Computed values

Crystal & Symmetry & Case & Functional & Remark & Calculated band-gap energy [eV] & experiment \\
\hline
In$_2$CaS$_3$O & Cm, No. 8 & keeping the CaBi$_2$S$_3$O lattice & r²SCAN & - & 1.56 & - \\
PtMo$_3$Hf$_2$ & R$\bar{3}$m, No. 166 & keeping the Hf$_2$Ta$_3$Pt lattice & HSEsol & - & 0.00 & - \\
AlBN$_2$ & P$\bar{4}$m2, No. 115 & sheared by +1.5% between the [100] and [001] axes & HSE06 & - & 4.44 & - \\
hexagonal Ni$_2$P & - & - & PBEsol+DMFT & - & 0.00 & band gap 0 eV (metallic, no gap) \\
YK$_2$O$_6$I & Fm$\bar{3}$m, No. 225 & (001) in-plane biaxial strain of +1% & TASK & - & 3.48 & - \\
SrI2 & P-62m & on the lattice of BaI2 & HSE06 & - & 3.89 & - \\
Pb7S5Se2 & R-3m & - & r²SCAN & - & 0.67 & - \\
Zr$_2$Mg$_3$ & R$\bar{3}$m, No. 166 & (0001) in-plane biaxial strain of +2% & LDA (VWN) & - & 0.00 & - \\
AuK$_2$Br$_2$Cl$_2$ & Cmmm, No. 65 & - & HISS+SOC & - & 0.00 & - \\
La$_3$O$_4$Cl & P4/mmm, No. 123 & - & PBEsol & - & 2.82 & - \\
Sc6As2PS3 & C2/m & - & LDA (VWN) & - & 0.00 & - \\
Ga3AlP2Sb2 & P3m1 & - & OFR2 & - & 0.00 & - \\
GaIn$_3$Se$_3$S & Cm, No. 8 & at 6 GPa & rVV10 & - & 0.46 & - \\
SrO$_2$ & Immm, No. 71 & at 5 GPa & HSE06 & - & 4.35 & - \\
La$_2$SSeH$_2$ & P$\bar{3}$m1, No. 164 & keeping the Y$_2$SSeH$_2$ lattice & QSGW & - & 3.33 & - \\
Zn$_2$MgS$_2$Te & Imm2, No. 44 & - & PBEsol & - & 1.03 & - \\
SrCO$_3$ & C2/m, No. 12 & - & optB88-vdW & - & 4.31 & - \\
ZrHfSe$_2$Te$_2$ & Cm, No. 8 & - & HSE06+D3(BJ) & - & 0.00 & - \\
TiSi$_3$C$_4$ & P3m1, No. 156 & at 2.5 GPa & HSE06 & - & 1.73 & - \\
Zr6IrPd & I4/mmm & on the lattice of Ti6IrPd & WC & - & 0.00 & - \\
Ca$_3$STe$_2$ & P$\bar{3}$m1, No. 164 & - & evGW0@r2SCAN & - & 3.23 & - \\
Tl$_2$Ba$_2$O$_5$ & Ima2, No. 46 & (001) in-plane biaxial strain of -1.2% & B1WC & - & 0.00 & - \\
Zn$_4$MgSe$_4$Te & Imm2, No. 44 & - & LDA & - & 0.88 & - \\
AgRu$_2$Ta & I$\bar{4}$m2, No. 119 & - & LDA & - & 0.00 & - \\
Ga$_3$BAs$_2$Sb$_2$ & Pmm2, No. 25 & - & PBEsol & - & 0.00 & - \\
Ga$_2$SbS$_4$ & I4/m, No. 87 & - & HSE06 & doubtful: a missing or small moment may come from starting with too little spin, or none & 0.00 & - \\
SnCdNa$_2$SeS$_3$ & P1, No. 1 & - & LDA & - & 1.58 & - \\
ZrSi$_2$C$_3$ & Imm2, No. 44 & - & HSE06 & - & 1.09 & - \\
Ba3Lu4O9 & R3 & +2.4% biaxial strain in the (10-10) plane, other dimensions held & WC & - & 3.25 & unstrained Ba3Lu4O9 (R3): band gap 5.64 eV (powder, diffuse reflectance) \\
ZnS & P3m1 & - & PBEsol & - & 2.10 & ZnS (β (cubic)): band gap 3.6 eV (direct) \\
inverse spinel Mg2TiO4 & Imma & - & DD-r2SCANH & - & 5.41 & - \\
kesterite SnZnAg$_2$S$_4$ & - & - & r2SCAN+D3(BJ)-ATM & - & 0.97 & - \\